With PET-MAD-S 1.6 (machine-learned potential), we obtain for TaNbP2 [Imm2] a volume of 16 Å^3/atom.
Calculations on PbRe2O6 [R-3m] (ε_[0001] = +1.2%, uniaxial) with PET-MAD-S 1.6 (machine-learned potential) yield a volume of 13 Å^3/atom.
Calculations on W2Si3C5 [I-4m2] with r²SCAN yield a volume of 11 Å^3/atom.
With PET-OMAD-S (machine-learned potential), we obtain for WGeSi [Cmcm] (-0.8% uniaxial strain along [100]) a volume of 14 Å^3/atom.
In experiments on NaBr (Fm-3m), the volume is 26.64 Å³/atom (diffraction). Calculations on rock-salt sodium bromide with GGA-PBE yield a volume of 27 Å^3/atom.
Measurements on Na2CrO4 (Cmcm) find a volume of 13.84 Å³/atom (diffraction). Calculations on Na2CrO4 [Cmcm] with GGA-PBEsol yield a volume of 14 Å^3/atom.
Calculations on Nd2Cr3Co [Cmcm] with GGA-PBE yield a volume of 19 Å^3/atom.
Measurements on Sb2Te3 (R-3m) find a volume of 31.24 Å³/atom (diffraction). Calculations on Sb2Te3 (antimony telluride) [R-3m] with PET-MAD-S 1.6+D3(BJ) (machine-learned potential) yield a volume of 33 Å^3/atom.
With PET-MAD-S 1.6 (machine-learned potential), we obtain for L11 PtCu [R-3m] (+1% biaxial strain in the (0001) plane) a volume of 14 Å^3/atom.
In the lab, unstrained Na3Sb (P63/mmc) shows a volume of 29.48 Å³/atom (diffraction). Calculations on Na3As-type sodium antimonide (ε_[1-100] = +1%, uniaxial) with vdW-DF-cx yield a volume of 30 Å^3/atom.
Calculations on Nb2Mo2S5Se3 [P3m1] with PBE+D3(BJ) yield a volume of 19 Å^3/atom.
With DFT-LDA, we obtain for YSc2N3 [P-3m1] a volume of 12 Å^3/atom.
Experimentally, CoO (Fm-3m) has a volume of 9.71 Å³/atom (diffraction). Calculations on CoO (cobalt(II) oxide) [P42/mmc] with revPBE yield a volume of 10 Å^3/atom.
With GGA-PBE, we obtain for Ga4Sb3Bi [P-4m2] a volume of 31 Å^3/atom.
Calculations on Ge3Si2 [R3m] (under biaxial strain of -2.4% in the (0001) plane) with GFN1-xTB (tight binding) yield a volume of 23 Å^3/atom.
Calculations on Sb2AlGaO6 [R-3] (at 15 GPa) with PET-OMAD-S (machine-learned potential) yield a volume of 10 Å^3/atom.
Calculations on BiSbTe [P3m1] (ε_[1-100] = +4.5%, uniaxial) with GGA-PBEsol yield a volume of 33 Å^3/atom.
Calculations on In4Ga2PAs5 [C2] (under biaxial strain of +0.75% in the (001) plane) with SevenNet-0 (machine-learned potential) yield a volume of 27 Å^3/atom.
With DFT-LDA, we obtain for Y2ScAlO6 [P-6m2] (-0.5% biaxial strain in the (0001) plane) a volume of 12 Å^3/atom.
Calculations on MgBi2 [Cmcm] with PET-OMat-S (machine-learned potential) yield a volume of 29 Å^3/atom.
When unstrained HfGeO4 (I41/a) is measured, the volume is 10.34 Å³/atom (diffraction). With GGA-PBEsol, we obtain for HfGeO4 (hafnium germanate) [P-421m] (under biaxial strain of -1.2% in the (001) plane) a volume of 11 Å^3/atom.
Calculations on Gd2EuPd9As6 [C2/m] with PBE+U yield a volume of 19 Å^3/atom.
In the lab, GaRu (Pm-3m) shows a volume of 13.64 Å³/atom (diffraction). With revPBE, we obtain for CsCl-type GaRu a volume of 14 Å^3/atom.
With GGA-PBEsol, we obtain for Ba3ZrTi2O9 [P4mm] (at 5 GPa) a volume of 13 Å^3/atom.
Calculations on Mg2Zn2S3Se [Amm2] (under biaxial strain of -2% in the (100) plane) with PET-OMat-S+D3(BJ) (machine-learned potential) yield a volume of 21 Å^3/atom.
As measured, unstrained Rb2KInF6 (Fm-3m) has a volume of 18.78 Å³/atom (298 K, diffraction). Calculations on cubic Rb2KInF6 (under biaxial strain of +1.2% in the (001) plane) with GGA-PBEsol yield a volume of 19 Å^3/atom.
With GGA-PBEsol, we obtain for ScBN2 [Cm] (under biaxial strain of +2.4% in the (100) plane) a volume of 10 Å^3/atom.
Calculations on Sn2Si3Ge5 [I-4m2] with LAK yield a volume of 25 Å^3/atom.
With r²SCAN+D3(BJ), we obtain for WSeTe [P-3m1] (under biaxial strain of +2% in the (0001) plane) a volume of 24 Å^3/atom.
Calculations on PbSrZr2O6 [P4/mmm] (at 12 GPa) with PET-OMat-S (machine-learned potential) yield a volume of 14 Å^3/atom.
Measurements on CuGaSe2 (I-42d) find a volume of 21.76 Å³/atom (293 K, diffraction). Calculations on chalcopyrite CuGaSe2 [I-42d] with GGA-PBE yield a volume of 23 Å^3/atom.
When HfO2 (P21/c) is measured, the volume is 11.53 Å³/atom (diffraction). Calculations on ferroelectric orthorhombic hafnium oxide with r²SCAN yield a volume of 11 Å^3/atom.